DFT results

As measured, CdGeO3 (C2/c) at ambient pressure has a volume of 12.98 Å³/atom (diffraction). We ran LDA on CdGeO$_3$ (cadmium metagermanate) (R$\bar{3}$c) (at 5 GPa) and found that its mean atomic volume is 10 Å^3/atom.
We ran r²SCAN on SrAg$_4$Sn (F$\bar{4}$3m) and found that its mean atomic volume is 21 Å^3/atom.
When ScAl$_2$N$_3$ (Amm2) is calculated with PET-OMAD-S (machine-learned potential), the mean atomic volume is 11 Å^3/atom.
We ran r²SCAN on Ga$_6$NP$_4$As (P3m1) and found that its mean atomic volume is 19 Å^3/atom.
As measured, unstrained WO3 (P21/c) has a volume of 13.22 Å³/atom (diffraction). We ran r²SCAN on WO$_3$ (tungsten trioxide) (Pbcn) (+1.2% uniaxial strain along [001]) and found that its mean atomic volume is 13 Å^3/atom.
We ran r²SCAN on Ga3Sn5 (Pmmm) and found that its mean atomic volume is 24 Å^3/atom.
When Cs2AuBi (Cmcm) is calculated with r²SCAN, the mean atomic volume is 45 Å^3/atom.
We ran CHGNet 0.3.0 (machine-learned potential) on SnGe$_4$Te$_5$ (Cm) (+2% uniaxial strain along [100]) and found that its mean atomic volume is 29 Å^3/atom.
When Zr$_3$Ni$_4$Zn$_2$ (C2/m) is calculated with r²SCAN+rVV10, the mean atomic volume is 15 Å^3/atom.
We ran r²SCAN on CoO4Re (Cmmm) and found that its mean atomic volume is 10 Å^3/atom.
We ran r²SCAN on Nb$_4$WMo$_3$ (P4/mmm) and found that its mean atomic volume is 17 Å^3/atom.
When Ga$_2$Al$_2$NAs$_3$ (P$\bar{4}$m2) (+0.75% biaxial strain in the (001) plane) is calculated with r²SCAN, the mean atomic volume is 20 Å^3/atom.
When Ni$_3$C (nickel carbide) (P6$_3$22) (+2.25% biaxial strain in the (10-10) plane) is calculated with HSE, the mean atomic volume is 10 Å^3/atom.
We ran GAM on Ca$_3$Mg$_2$Au$_2$P$_4$ (P$\bar{3}$m1) and found that its mean atomic volume is 22 Å^3/atom.
In the lab, C6H8N2O2 (P21/c) at ambient pressure shows a volume of 9.13 Å³/atom (100 K, diffraction). We ran r²SCAN+D3(BJ) on C$_6$H$_8$N$_2$O$_2$ (P2$_1$/c) (at 1.5 GPa) and found that its mean atomic volume is 8 Å^3/atom.
We ran r²SCAN on Li2SnGeS4 (Cm) (-1% biaxial strain in the (100) plane) and found that its mean atomic volume is 21 Å^3/atom.